r2SCAN predicts that NbCu7 (Fm-3m) has a ΔHf of 0.23 eV atom⁻¹.
r2SCAN gives MgIrB (P6222) a magnetic moment per atom of 0.00 μB per atom.
r2SCAN gives monoclinic AlNbO4 a lattice thermal conductivity along the a axis at 300 K from the Boltzmann transport equation with r2SCAN of 14.73 W m⁻¹ K⁻¹, a lattice thermal conductivity along the b axis at 300 K (BTE, r2SCAN) of 21.16 W m⁻¹ K⁻¹, a κL along c at 300 K (r2SCAN-BTE) of 15.19 W m⁻¹ K⁻¹, a phonon mean free path at 50% cumulative lattice thermal conductivity at 300 K (BTE, r2SCAN) of 76.0 nm, a direction-averaged phonon thermal conductivity of the isotopically pure crystal at 300 K from the Boltzmann transport equation with r2SCAN of 17.07 W m⁻¹ K⁻¹ and a proportion of heat-carrying phonon scattering due to four-phonon interactions in an r2SCAN BTE calculation at 300 K of 3.4 %. In experiments on AlNbO4 (C2/m), the thermal conductivity is 2 W/(m K) (polycrystal, 90.6% dense, 298 K, laser flash with DSC heat capacity).
r²SCAN+rVV10 predicts that LiAuIn2 (Fm-3m) has a largest principal plasma frequency of 7.45 eV.